Within r2SCAN+SOC, the (110) surface of LaRhP (I41md) (4.3 Å film) is found to have a density of states within about 0.2 eV of the Fermi level of 0.611 states/eV per atom.
monoclinic Ni$_2$PdIrTa$_4$Si$_8$ (#8) was studied in r2SCAN, where its mean distance from Pd to its 6 nearest neighbours equals 2.493 Å and its mean distance from Ir to its 6 nearest neighbours equals 2.470 Å.
The (110) surface of CrNiN2 (I-42d) (6.1 Å film) was studied in LDA, where its magnetic moment equals 0.00 μB/atom.
The $\mathrm{Si_{In}}$ defect in TlSe-type In$_{0.5}$Ga$_{0.5}$Te (#140) (1/8 substitution) was studied in HSE06 (remark: doubtful: it includes the strain energy of another functional's geometry), where its substitution energy equals 2.94 eV.
Within HSEsol+SOC, a (11$\bar{2}$0)-oriented hexagonal ScLuY$_2$O$_6$ surface (#187) (slab thickness = 3.6 Å) is found to have a computed smallest direct gap of 4.654 eV.
Within PBEsol, Si substituting for Sb (site 1 of 2) in CsRbCd2Sb2 (P4mm) (1 in 8) is found to have a density of states within about 0.4 eV of the Fermi level of 0.253 states/eV per atom.
The $\mathrm{W_{Zn}}$ defect (site 2 of 2) in orthorhombic zinc orthovanadate (Zn$_3$V$_2$O$_8$) (#64) (1/6 substitution) was studied in r2SCAN+D3(BJ)-ATM, where its substitution energy equals 1.57 eV.
Within r2SCAN+rVV10, the $\mathrm{Li_{Mg}}$ defect (site 1 of 2) in rhombohedral WCoMg$_2$O$_6$ (#146) (1/8 substitution) (remark: doubtful: the run may have ended in a false, metastable or unconverged electronic or spin state) is found to have a largest spin moment on one atom of 2.790 μB.
A 2D slab of diindium pentatelluride(II) (#15) (1 monolayer) was studied in HSE12, where its electron affinity equals 3.76 eV.
A neutral Al interstitial in GaAl6P2As5 (Imm2) (28-atom cell, from the pure elements) was studied in WC (remark: doubtful: it includes the strain energy of another functional's geometry), where its formation energy equals 2.67 eV.
a (110)-oriented tetragonal CuFeHf$_2$ surface (#123) (slab thickness = 6.6 Å) was studied in PBEsol, where its magnetic moment equals 0.00 μB/atom.
A slab cut parallel to the (100) plane of AlCo$_2$Ti (thickness ≈ 9 Å, indices referred to the ordered cell, Ga substituted for the outermost Al) was studied in MS0 (remark: doubtful: the cells may be in different spin or electronic states, so their differences needn't come from the stated change), where its density of states within about 0.2 eV of the Fermi level equals 0.495 states/eV per atom.
O substituting for N (site 4 of 6) in HfZr4MoN6 (P3m1) (1 in 24) was studied in LDA (remark: doubtful: it includes the strain energy of another functional's geometry), where its substitution energy equals -1.74 eV.
Within mBJ, cubic ordered Mg$_{0.5}$Zn$_{0.5}$Sc$_2$Se$_4$ (#216) is found to have an electron effective mass of 0.42 m_e.
Ir3Ga2Al (P4/mmm) was studied in PET-MAD-S 1.6 (machine-learned potential), where its shear modulus (Hill average) equals 85.32 GPa, its Young's modulus (Hill average) equals 224.8 GPa, its elastic constant C11 equals 295.6 GPa, its elastic constant C12 equals 160.1 GPa, its elastic constant C13 equals 162.3 GPa and its elastic constant C33 equals 288.3 GPa.
Within PBEsol+DMFT, the neutral $\mathrm{Mg_{Pd}}$ defect (site 3 of 4) in tetragonal InPd$_9$Mg$_2$ (#123) (simulation box of 24 atoms) is found to have a largest lasting moment of a d shell in the paramagnet of 0.031 μB and a largest instantaneous moment of a d shell of 0.627 μB.
trigonal Hf$_3$S$_2$Te$_4$ (#156) was studied in BEEF-vdW (remark: doubtful), where its density of states within about 0.4 eV of the Fermi level equals 0.214 states/eV per atom.
Within HSE06, the (001) surface of NbVMo3 (Cmcm) (4.4 Å film) is found to have a computed band gap of 0.00 eV.
tetragonal Ir$_3$V$_2$Mg (#123) was studied in SevenNet-0 (machine-learned potential), where its formation energy equals -0.53 eV/atom.
Lu substituting for Mg in chalcopyrite MgSiAs2 (I-42d) (1 in 16) was studied in PBEsol, where its substitution energy equals 0.52 eV.
a (11$\bar{2}$0)-oriented rhombohedral Zn$_2$IrSr surface (#166) (slab thickness = 8.6 Å) was studied in PBEsol, where its work function equals 3.82 eV.
Within PBEsol, the neutral $\mathrm{Vac_{Rh}}$ defect in rhombohedral SnRh$_3$Sr$_2$ (#166) (simulation box of 24 atoms) is found to have a density of states within about 0.4 eV of the Fermi level of 0.632 states/eV per atom.
In experiments on ZrSe2 (P-3m1), the ionisation energy is 6.12 eV (single crystal, (001) face, photoemission). Within r2SCAN+D3(BJ), a 2D slab of hexagonal zirconium diselenide (ZrSe$_2$) (#187) (2 layers thick) is found to have an ionization potential of 5.86 eV.
Within HSEsol, a (110)-oriented tetragonal CuPd$_3$Pt$_2$ surface (#123) (slab thickness = 3.9 Å) is found to have a work function of 5.35 eV.